{"formula": "Ti2Sn2ReSe10", "case": "sheet", "xc": "DFT (r2SCAN)", "density of states within about 0.2 eV of the Fermi level [states/eV per atom]": 0.350, "spin polarisation near the Fermi level [%]": 11.27, "largest spin moment on one atom [μB]": 1.001}
{"formula": "Mo2CoNiP2 (molybdenum cobalt nickel phosphide)", "sg": "No. 189", "case": "biaxially strained by -0.5% in the (0001) plane", "xc": "DFT-PBE", "lattice constant a [Å]": 5.779, "lattice constant c [Å]": 7.597, "density [g/cm³]": 8.422, "mean distance to the nearest neighbour [Å]": 2.276, "shortest distance from P to its first shell of neighbours [Å]": 2.182, "longest distance from P to its first shell of neighbours [Å]": 2.434}
{"formula": "cubic CsO4Cl", "case": "biaxially strained by +1.6% in the (001) plane", "xc": "PW91", "remark": "without LO-TO splitting", "highest zone-center phonon [cm⁻¹]": 995}
{"formula": "VP2 (vanadium phosphide)", "sg": "No. 191", "xc": "vdW-DF-cx", "volume [Å³ per atom]": 13}
{"formula": "VNbCB", "sg": "No. 160", "case": "+3% [0001] uniaxial strain", "xc": "r²SCAN+rVV10", "density of states within about 0.2 eV of the Fermi level [states/eV per atom]": 0.468, "mean Fermi velocity [10⁵ m/s]": 3.876, "energy relative to the unstrained cell [meV/atom]": 10.75, "uniaxial stress, positive in tension [GPa]": 11.01}
{"formula": "Ti3Se4 (titanium selenide)", "sg": "No. 12", "case": "[001]–[010] shear strain: +1.5%", "xc": "DFT-PBEsol", "calculated band gap [eV]": 0.0, "measured": "unstrained Ti3Se4 (C2/m): band gap = 0 eV (metallic, no gap)"}
{"formula": "Mg3ZnO4", "sg": "R-3m", "xc": "DFT-PBEsol", "shear modulus (Hill average) [GPa]": 103.7, "Young's modulus (Hill average) [GPa]": 257.7, "energy relative to the C2/m structure [meV/atom]": 3.87}
{"formula": "CuPt-ordered InP0.5As0.5", "sg": "No. 160", "case": "biaxially strained by +3% in the (0001) plane", "xc": "HSE03", "remark": "doubtful: the gap is so narrow that the bands may be crossed or inverted", "calculated smallest direct gap [eV]": 0.193}
{"formula": "As", "case": "sheet", "xc": "DFT (LDA)", "ionization energy [eV]": 5.1}
{"formula": "GaB5N3Sb3", "sg": "No. 5", "xc": "PET-MAD-S 1.6+D3(BJ) (machine-learned potential)", "formation energy [eV per atom]": 0.1}
{"formula": "Zr2Nb3N5 (zirconium niobium nitride)", "sg": "No. 166", "xc": "DFT-PBE", "density [g/cm³]": 7.809, "mean distance to the nearest neighbour [Å]": 2.236, "lattice constant a [Å]": 3.180, "lattice constant c [Å]": 38.69, "mean distance from the Zr site to its 6 nearest neighbours [Å]": 2.266}
{"formula": "ZrSi4GeN8", "sg": "No. 82", "case": "biaxially strained by +0.8% in the (001) plane", "xc": "DFT-PBE", "volume [Å³ per atom]": 11}
{"formula": "Nb-Pt-Al compound NbPt2Al3", "sg": "No. 26", "xc": "DFT (LDA)", "volume [Å³ per atom]": 15}
{"formula": "LiLaTi2O6 (lithium lanthanum titanium oxide)", "sg": "No. 25", "xc": "DFT (LDA)", "remark": "doubtful", "electron effective mass [electron masses]": 0.79}
{"formula": "ordered Hg0.25Zn0.75Se0.5Te0.5", "sg": "No. 156", "case": "biaxially strained by -1.5% in the (0001) plane", "xc": "Stillinger-Weber (force field)", "energy relative to the unstrained cell [meV/atom]": 4.482, "mean in-plane stress, positive in tension [GPa]": -1.891}
{"formula": "ordered InGa0.5Al0.5S3", "sg": "No. 146", "xc": "DFT-PBE", "density [g/cm³]": 4.233, "mean distance to the nearest neighbour [Å]": 2.441, "lattice constant a [Å]": 6.408, "lattice constant c [Å]": 17.17, "mean distance from the S site to its 4 nearest neighbours [Å]": 2.568}
{"formula": "ordered W0.5Mo0.5SeTe", "sg": "No. 187", "case": "uniaxially strained by +2% along [11-20], zero transverse strain", "xc": "HSE06@PBE", "calculated smallest direct gap [eV]": 1.192}
{"formula": "Nb5Si3 (niobium silicide)", "sg": "No. 140", "case": "biaxially strained by +3% in the (001) plane", "xc": "CHGNet 0.3.0 (machine-learned potential)", "volume [Å³ per atom]": 17, "measured": "unstrained Nb5Si3 (I4/mcm): volume = 16.03 Å³/atom (diffraction)"}
{"formula": "Zn2AsI", "sg": "No. 160", "case": "biaxially strained by +1% in the (0001) plane", "xc": "DFT-PBEsol", "energy relative to the unstrained cell [meV/atom]": 1.749, "mean in-plane stress, positive in tension [GPa]": 1.128}
{"formula": "zinc-blende ZnS", "sg": "No. 216", "case": "biaxially strained by -2% in the (111) plane", "xc": "GW (G0W0@LDA)", "calculated band gap [eV]": 3.2, "measured": "unstrained ZnS (β, F-43m): band gap = 3.66 eV"}
{"formula": "La3TiAl2O9 (lanthanum titanium aluminum oxide)", "sg": "No. 65", "case": "(001)-plane biaxial strain: +1.6%, cell clamped out of plane", "xc": "SevenNet-0 (machine-learned potential)", "energy relative to the unstrained cell [meV/atom]": 6.911, "mean in-plane stress, positive in tension [GPa]": 5.794}
{"formula": "Co-Cu-Al compound CoCuAl", "sg": "No. 47", "xc": "DFT (r2SCAN)", "density of states within about 0.2 eV of the Fermi level [states/eV per atom]": 0.484, "spin polarisation near the Fermi level [%]": -42.01, "largest spin moment on one atom [μB]": 1.929}
{"formula": "Mg2SnCdO4", "sg": "P4/mmm", "xc": "AM05", "density of states within about 0.2 eV of the Fermi level [states/eV per atom]": 0.104}
{"formula": "GeBr2", "case": "sheet", "xc": "PET-OMAD-S (machine-learned potential)", "lowest optical phonon at the zone centre (negative if imaginary) [cm⁻¹]": 67.35}
{"formula": "W2Ru3", "sg": "R-3m", "xc": "DFT-PBE", "calculated band gap [eV]": 0.0}
{"formula": "CoFeCr4S8 (cobalt iron chromium sulfide)", "sg": "No. 216", "xc": "DFT-PBE", "remark": "not the ground state; doubtful: it includes the strain energy of another functional's geometry", "formation energy [eV per atom]": -0.6}
{"formula": "NaAgNb2O6 (sodium silver niobium oxide)", "sg": "No. 146", "xc": "SevenNet-0 (machine-learned potential)", "shear modulus (Hill average) [GPa]": 30.40, "Young's modulus (Hill average) [GPa]": 83.31, "elastic constant C11 [GPa]": 174.0, "elastic constant C12 [GPa]": 86.30, "elastic constant C13 [GPa]": 70.48, "elastic constant C33 [GPa]": 162.3}
{"formula": "Ba2VTaO6 (barium vanadium tantalum oxide)", "sg": "No. 123", "xc": "MACE-MPA-0 (machine-learned potential)", "shear modulus (Hill average) [GPa]": 75.88, "Young's modulus (Hill average) [GPa]": 193.4, "elastic constant C11 [GPa]": 259.0, "elastic constant C12 [GPa]": 102.6, "elastic constant C13 [GPa]": 99.30, "elastic constant C33 [GPa]": 184.7}
{"formula": "Hf3TiN4", "sg": "Pm-3m", "xc": "DFT (r2SCAN)", "density of states within about 0.2 eV of the Fermi level [states/eV per atom]": 0.363, "shear modulus (Hill average) [GPa]": 179.8, "Young's modulus (Hill average) [GPa]": 446.7, "elastic constant C11 [GPa]": 633.1, "elastic constant C12 [GPa]": 116.7, "elastic constant C44 [GPa]": 140.6}
{"formula": "Pt3NiGeSi3", "sg": "No. 6", "case": "uniaxially strained by +2% along [100], zero transverse strain", "xc": "DFT-PBE", "density of states within about 0.2 eV of the Fermi level [states/eV per atom]": 0.281}
{"formula": "ScLaAl2O6 (scandium lanthanum aluminum oxide)", "sg": "No. 164", "xc": "DFT-PBE", "static dielectric constant": 23}
{"formula": "FeVO4 (iron vanadium oxide)", "sg": "No. 63", "xc": "DFT-PBEsol", "volume [Å³ per atom]": 12, "measured": "volume = 11.86 Å³/atom (diffraction)"}